r²SCAN run on AlN (F-43m) finished: lattice constant a = 4.367 Å; vs lab value: a = 4.38 Å (zincblende, metastable polytype)
GGA-PBEsol run on trigonal ZrSiC2 (P3m1, trigonal) finished: lattice constant a = 3.306 Å, lattice constant c = 16.68 Å
GGA-PBE run on monoclinic GaAl2Sb3 (Cm, monoclinic), silicon-for-antimony substitution (Si_Sb) (next to 2 Al and 2 Ga), 1 of 15 replaced finished: lattice constant a = 7.554 Å, lattice constant b = 13.16 Å, lattice constant c = 4.375 Å, mean distance from the doped site to its 4 nearest neighbours = 2.463 Å, change in volume per atom = -1.859 %
GGA-PBEsol run on cubic K2TaNbO6 (Fm-3m, cubic) finished: lattice constant a = 7.973 Å
rev-vdW-DF2 run on trigonal Ti3MoSe4Te4 (P3m1, trigonal) finished: lattice constant a = 3.541 Å, lattice constant c = 26.70 Å
GGA-PBEsol run on α-Ta, substitutional zirconium (Zr_Ta), doped with 3.12% zirconium finished: lattice constant a = 3.289 Å, mean distance from the doped site to its 8 nearest neighbours = 2.891 Å, change in volume per atom = 0.576 %
GGA-PBE run on trigonal InGaAlP3 (P3m1, trigonal) finished: lattice constant a = 3.995 Å, lattice constant c = 9.827 Å, density = 3.722 g/cm³, mean distance to the nearest neighbour = 2.410 Å, shortest distance between two atoms = 2.367 Å
GGA-PBEsol run on tetragonal FeNi2Ge (P4/mmm, tetragonal), bismuth-for-germanium substitution (Bi_Ge), doped with 25% bismuth (remark: not the ground state) finished: lattice constant a = 3.609 Å, lattice constant c = 3.625 Å, mean distance from the doped site to its 12 nearest neighbours = 2.633 Å, change in volume per atom = 5.645 %
GGA-PBEsol run on sulvanite-type Cu3TaS4 (P-43m) finished: lattice constant a = 5.436 Å, density = 5.166 g/cm³, mean distance to the nearest neighbour = 2.317 Å, mean distance from S to its 4 nearest neighbours = 2.330 Å; vs lab value: a = 5.514 Å (powder)
rev-vdW-DF2 run on orthorhombic TlI finished: lattice constant a = 4.588 Å, lattice constant b = 12.95 Å, lattice constant c = 5.258 Å, density = 7.044 g/cm³, mean distance to the nearest neighbour = 3.344 Å, mean spacing of the layers = 6.476 Å; vs lab value: a = 4.582, b = 12.92, c = 5.251 Å (diffraction, on the paper's own axes), density 7.056 g/cm³
GGA-PBE run on rhombohedral CdZn2S3 (R3, rhombohedral) finished: lattice constant a = 6.849 Å, lattice constant c = 19.47 Å
GGA-PBE run on triclinic Mg2CdZnTe4 (P1, triclinic), antimony-for-zinc substitution (Sb_Zn) (site 2 of 2), 1 of 4 replaced finished: lattice constant a = 8.874 Å, lattice constant b = 8.884 Å, lattice constant c = 9.156 Å, mean distance from the doped site to its 4 nearest neighbours = 3.080 Å, change in volume per atom = 2.933 %